DFT results

Formula  Symmetry  Case  experimental value  Functional  Coherence (tunnelling) conductivity normalised to total κL at 300 K (BTE, MLIP force constants) [%]  Four-phonon scattering fraction for heat-carrying phonons at 300 K (BTE, MLIP) [%]  Phonon MFP at 50% of cumulative κL at 300 K from the Boltzmann transport equation with an MLIP [nm]  aa component of the lattice thermal conductivity tensor at 300 K (phonon Boltzmann equation, ML interatomic potential) [W m-1 K-1]  Lattice thermal conductivity along the b axis at 300 K from the Boltzmann transport equation with a machine-learning potential [W m-1 K-1]  κL,c(300 K) from MLIP + phonon BTE [W m-1 K-1]
Sn₂Cu₃NaO₆  C2/m, monoclinic  temperature: 300, grain: 50  -  Boltzmann equation in PET-MAD, on a structure that the potential relaxed and DFT didn't  1.79  16.5  104.5  9.34  6.80  18.87
IrCoAs₆  C2/m, monoclinic  temperature: 300, grain: 50  -  Boltzmann equation in PET-MAD, on a structure that the potential relaxed and DFT didn't  0.51  2.5  160.0  16.37  16.41  16.23
Y₂GeO₅  Pnma, orthorhombic  temperature: 300  -  Boltzmann equation in PET-MAD, on a structure that the potential relaxed and DFT didn't  7.44  2.7  64.5  5.73  10.69  6.10
zircon-type HfSiO₄  -  temperature: 300  thermal conductivity 13.3 W/(m K) (polycrystal, 97.6% dense, 303 K, laser flash and hot disk), thermal conductivity 11 W/(m K) (polycrystal, 295 K)  Boltzmann equation in PET-MAD, on a structure that the potential relaxed and DFT didn't  1.87  3.0  86.8  18.84  18.84  26.93
MoAl₃O₆  R3, rhombohedral  temperature: 300, grain: 20  -  Boltzmann equation in PET-OMat, on a structure that the potential relaxed and DFT didn't  3.43  3.4  48.1  12.11  12.11  11.34
TaCu₃Te₄  P-43m, cubic  temperature: 300  -  Boltzmann equation in PET-MAD, on a structure that the potential relaxed and DFT didn't  1.02  16.9  116.0  5.79  5.79  5.79
Pt₃CdO₆  Cmmm, orthorhombic  temperature: 300  -  Boltzmann equation in PET-MAD, on a structure that the potential relaxed and DFT didn't  0.44  5.6  209.3  40.11  33.82  57.76
MnMg₂C₃N₆  P-3m1, trigonal  temperature: 300  -  Boltzmann equation in PET-OMat, on a structure that the potential relaxed and DFT didn't  9.00  24.0  11.4  9.28  9.28  6.65
FeBaN₂  C2/c, monoclinic  temperature: 300  -  Boltzmann equation in PET-OMat, on a structure that the potential relaxed and DFT didn't  5.62  10.8  7.6  2.37  1.13  8.14
IrHfLiSi  F-43m, cubic  temperature: 300  -  Boltzmann equation in PET-MAD, on a structure that the potential relaxed and DFT didn't  2.90  5.3  40.6  4.98  4.98  4.98
AlBO₃  P6₃22, hexagonal  temperature: 300, grain: 20  -  Boltzmann equation in PET-MAD, on a structure that the potential relaxed and DFT didn't  1.45  3.6  27.7  26.06  26.06  27.31
IrRhMgS₄  Imma, orthorhombic  temperature: 300  -  Boltzmann equation in PET-MAD, on a structure that the potential relaxed and DFT didn't  0.60  2.3  168.8  20.60  18.44  18.74
InCdPTe  R3m, rhombohedral  temperature: 300  -  Boltzmann equation in PET-MAD, on a structure that the potential relaxed and DFT didn't  0.68  21.5  79.2  8.89  8.89  6.87
InCsSe₂  Pbca, orthorhombic  temperature: 300  -  Boltzmann equation in PET-MAD, on a structure that the potential relaxed and DFT didn't  49.72  20.7  4.7  0.36  0.26  0.50
Mo₂CaO₄  Pnma, orthorhombic  temperature: 300  -  Boltzmann equation in PET-OMat, on a structure that the potential relaxed and DFT didn't  6.00  16.0  19.9  3.28  12.31  5.05
GaBe₂CuTe₄  I-42m, tetragonal  temperature: 300  -  Boltzmann equation in PET-MAD, on a structure that the potential relaxed and DFT didn't  0.40  12.0  180.9  18.93  18.93  15.94
MgO  Fm-3m, cubic  temperature: 300  thermal conductivity 37 W/(m K) (ceramic, 300 K), thermal conductivity 36 W/(m K) (approximate value)  Boltzmann equation in PET-OMat, on a structure that the potential relaxed and DFT didn't  0.60  12.3  33.2  44.60  44.60  44.60
NiBa₄O₆  R-3c, rhombohedral  temperature: 300  -  Boltzmann equation in PET-MAD, on a structure that the potential relaxed and DFT didn't  14.40  6.0  15.4  2.08  2.08  2.26
CdSe  P42/mnm  temperature: 300  CdSe (hexagonal, P63mc): thermal conductivity 6.9 W/(m K) (single crystal, along c, undoped); CdSe (hexagonal, point group 6mm, P63mc): thermal conductivity 6.2 W/(m K) (single crystal, in the basal plane, 293 K)  Boltzmann equation in PET-MAD, on a structure that the potential relaxed and DFT didn't  3.29  28.5  36.8  2.17  2.17  2.94
Ca2Pt3O8  C2/m  temperature: 300  -  Boltzmann equation in PET-MAD, on a structure that the potential relaxed and DFT didn't  1.06  4.5  58.8  8.85  17.33  18.37
V₂Ni₂O₇  P2₁/c, monoclinic  temperature: 300  -  Boltzmann equation in PET-OMat, on a structure that the potential relaxed and DFT didn't  8.23  4.7  45.9  5.35  6.02  5.94
NaGeN  P6₃mc, hexagonal  temperature: 300  -  Boltzmann equation in PET-MAD, on a structure that the potential relaxed and DFT didn't  0.54  14.3  25.7  27.85  27.85  4.45
ZnMgPI  P-3m1, trigonal  temperature: 300  -  Boltzmann equation in PET-MAD, on a structure that the potential relaxed and DFT didn't  6.25  6.8  14.4  3.29  3.29  0.62
HfZnN₂  P-4m2, tetragonal  temperature: 300  -  Boltzmann equation in PET-MAD, on a structure that the potential relaxed and DFT didn't  0.15  6.3  93.6  48.67  48.67  29.09